First-principles data

## Cu2In3Si2 (C2/m, #12)
optB88-vdW results
remark: doubtful: it includes the strain energy of another functional's geometry
formation energy: 0.30 eV atom⁻¹

## In4AlN3As2 (Cm, #8)
PET-OMAD-S (machine-learned potential) results
V/N: 18.4 Å³/atom

## Ta2VW3 (P4/mmm, #123)
RPA@r²SCAN results
formation energy: -0.05 eV atom⁻¹

## Hg6S5Te (R3, #146)
HLE17 results
calculated Eg^dir: 0.184 eV

## MoRuIrO6 (P3m1, #156), (0001) biaxial strain, ε = -1.2%
DFT-r2SCAN results
magnetic moment: 0.22 μ_B/atom

## Sr2PdLiAs2 (P-6m2)
N12-SX results
density of electronic states g(E) within roughly 0.2 eV on either side of the Fermi level: 0.236 states/eV per atom

## Au3Cu4Si (P4/mmm, #123), under 3 GPa
DFT-PBEsol results
V/N: 13.6 Å³/atom

## CdSn3Zn2O6 (Cmm2, #35)
r²SCAN+D3(BJ) results
formation energy: -1.22 eV atom⁻¹

## Ti7In4 (R-3m, #166)
DFT-PBEsol results
remark: doubtful
maximum local spin moment: 0.112 μ_B

## MoIrSi (Pnma, #62)
PET-OMat-S (machine-learned potential) results
remark: without LO-TO splitting
highest-frequency Γ mode without LO–TO splitting: 445 cm^-1

## C7H3BrN4 (P21, #4), under 1.5 GPa
RS-DDH results
calculated energy gap: 4.25 eV

## VPO5 (P42/mbc)
PBEsol+U results
calculated energy gap: 2.22 eV

## Ga4NP2As (Pmm2, #25)
mBEEF results
formation energy: -0.30 eV atom⁻¹

## Y2Co3RhB4C2 (C222, #21)
MACE-MPA-0 (machine-learned potential) results
formation energy: -0.50 eV atom⁻¹

## La4AlSbSe2 (P2/m)
DFT-r2SCAN results
remark: without LO-TO splitting
highest-frequency Γ mode without LO–TO splitting: 239 cm^-1

## PbZnSSe (P63mc)
GLLB-SC results
calculated energy gap: 2.08 eV

## ferroelectric orthorhombic zirconium dioxide, (010) biaxial strain, ε = +1.5%
DFT-HSE06 results
calculated Eg^dir: 5.654 eV
hole effective mass mh* harmonically averaged over directions: 2.087 m₀
E_strained − E_unstrained: 5.459 meV per atom
mean in-plane normal stress in the tension-positive convention: 5.302 GPa
experiment: unstrained ZrO2 (monoclinic, P21/c): smallest direct gap 5.3 eV (electron energy loss spectroscopy)

## Ga4AlBAs6 (P3m1, #156), (11-20) biaxial strain, ε = -1%
DFT-HSE06 results
V/N: 21.0 Å³/atom

## KRb3Na2Ir2Br12 (Cm)
DFT-PBEsol results
remark: doubtful
hole effective mass mh* harmonically averaged over directions: 2.472 m₀

## ordered Ge2.5Si0.5C2 (Imm2, #44), under 6 GPa
GFN1-xTB (tight binding) results
V/N: 14.0 Å³/atom

## Ta4Ge3P (R-3m, #166)
DFT-r2SCAN results
formation energy: -0.11 eV atom⁻¹

## VSiC2 (R3m)
DFT-PBEsol results
V/N: 10.8 Å³/atom

## Y2Pt4In3 (P-3m1)
DFT-r2SCAN results
density of electronic states g(E) within roughly 0.2 eV on either side of the Fermi level: 0.443 states/eV per atom

## Sr2HfBiO6 (P21/c)
SevenNet-l3i5 (machine-learned potential) results
formation energy: -2.58 eV atom⁻¹